We ran r²SCAN on Ta1 Ti5 (Cmmm, #65) and found that its mean density of states in a window of roughly ±0.2 eV centred on E_F is 1.990 states/eV per atom.

We ran LDA on xenon (P6_3/mmc, #194) and found that its softest optical mode frequency at q = 0 (negative if unstable) is 24.10 cm-1.

When VIr3 (Pm-3m) (+3% uniaxial strain along [001]) is calculated with r²SCAN (remark: without LO-TO splitting), the maximum zone-center phonon frequency (no LO-TO splitting) is 184 cm-1.

We ran r²SCAN on Fe2 Mn1 Pt1 (R-3m, #166) (constrained to the MnFe2Ni lattice) (remark: without LO-TO splitting) and found that its maximum zone-center phonon frequency (no LO-TO splitting) is 352 cm-1.

We ran LDA on B1 Li1 N2 Na2 (I4/mmm, #139) (remark: doubtful) and found that its hole effective mass (harmonic mean over directions) is 2.411 m0.

When Rb2CdF6 (Fm-3m) is calculated with GGA-PBEsol, the mean atomic volume is 17.7 Å³ per atom.

We ran r²SCAN on Al4 Ta1 Ti2 (I4/mmm, #139) and found that its crystal density is 5.642 g/cm^3, its mean nearest-neighbour (NN) spacing is 2.627 Å, its unit cell dimension a is 6.553 Å, its c is 5.273 Å and its average distance from the Ta site to its 4 nearest neighbors is 2.812 Å.

We ran LDA on O1 V2 (P-3m1, #164) and found that its mean atomic volume is 10.0 Å³ per atom.

When La2Au (R-3m) is calculated with LDA, the mean density of states in a window of roughly ±0.2 eV centred on E_F is 1.586 states/eV per atom and the Fermi-surface average of v_F is 2.507 10⁵ m/s.

When Cu2 Hg2 La1 (Fmmm, #69) is calculated with r²SCAN, the mean atomic volume is 21.0 Å³ per atom.

When Al4P2AsSb (Amm2) (-1.5% biaxial strain in the (001) plane) is calculated with GGA-PBEsol (remark: without LO-TO splitting), the maximum zone-center phonon frequency (no LO-TO splitting) is 422 cm-1.

We ran HSE06 on Ag1 Br6 Na2 Y1 (R3, #146) and found that its theoretical band gap is 4.57 eV.

When I6 Na2 Po1 (I4/m, #87) is calculated with HSE06, the theoretical band gap is 2.54 eV.

We ran PET-MAD-S 1.6 (machine-learned potential) on zinc-blende boron phosphide (uniaxial strain ∥ [001]: -2.4%) and found that its mean atomic volume is 11.5 Å³ per atom. Measurements on unstrained BP (F-43m) find a volume of 11.68 Å³/atom (diffraction).

When Au1 Ca2 Mg1 (P4/mmm, #123) is calculated with optPBE-vdW (remark: without LO-TO splitting), the maximum zone-center phonon frequency (no LO-TO splitting) is 246 cm-1.

We ran GGA-PBEsol on As3 Ga7 P4 (R3m, #160) and found that its B_0 is 78 GPa.

We ran HSE12 on LiCuInAlTe4 (I-4) and found that its hole effective mass (harmonic mean over directions) is 0.506 m0, its polycrystalline shear modulus in the Voigt-Reuss-Hill approximation is 18.04 GPa, its E_VRH is 46.74 GPa, its c11 is 52.60 GPa, its c12 is 28.94 GPa and its c13 is 30.81 GPa.

When Cd2 O5 Zn3 (Imm2, #44) is calculated with HSE06, the theoretical E_g (direct) is 1.611 eV. Experimentally, Cd0.4Zn0.6O (alloy, wurtzite, P63mc) has an optical gap of 2.95 eV (direct, electrodeposited polycrystalline film, optical transmission).

We ran GGA-PBEsol on As1 Na3 Se4 (I-43m, #217) and found that its electron effective mass m* is 0.44 m0.

When Cu3 Ge1 La4 (Pmm2, #25) (biaxially strained by +2.4% in the (001) plane) is calculated with GGA-PBEsol, the mean atomic volume is 24.3 Å³ per atom.

We ran GGA-PBEsol on K2TeBr4I2 (I4/m) (-3% biaxial strain in the (001) plane) (remark: without LO-TO splitting) and found that its maximum zone-center phonon frequency (no LO-TO splitting) is 184 cm-1.

When Ra3 S4 Sr1 (Cmmm, #65) is calculated with r²SCAN (remark: doubtful), the electron effective mass m* is 0.46 m0.

We ran GGA-PBEsol on Ag2 Ba1 S2 Se1 Si1 Te1 (Cm, #8) (remark: doubtful: the cell and its end members may not have kept one structure) and found that its ΔE_mix vs. Cm BaAg2SiS3Se and Cm BaAg2SiTe3Se is 18.67 meV atom⁻¹.

When Cs1 I3 Pd1 (C2/m, #12) is calculated with DD-r2SCANH, the theoretical band gap is 3.07 eV.

We ran MACE-MPA-0 (machine-learned potential) on Ta2TiSi3C6 (P3m1) and found that its softest optical mode frequency at q = 0 (negative if unstable) is 47.14 cm-1.

When Al4PAs2Sb (R3m) is calculated with AM05, the theoretical band gap is 0.46 eV.

We ran r²SCAN on Bi1 La2 O2 P1 Pd2 (P4mm, #99) (remark: without LO-TO splitting) and found that its maximum zone-center phonon frequency (no LO-TO splitting) is 383 cm-1.

We ran GGA-PBEsol on TaMoZn4 (F-43m) and found that its theoretical band gap is 0.00 eV.

We ran GGA-PBEsol on Ga1 O8 P2 Rb3 (C2/m, #12) and found that its ΔH_f is -2.22 eV per atom.

When Ge2 Si1 Sn2 (R3m, #160) is calculated with HISS, the theoretical band gap is 0.00 eV.

We ran rSCAN on C4 Hf1 Nb3 (Pm-3m, #221) and found that its mean atomic volume is 11.6 Å³ per atom.

When CuInAg (P21/m) is calculated with GGA-PBEsol, the softest optical mode frequency at q = 0 (negative if unstable) is 62.97 cm-1.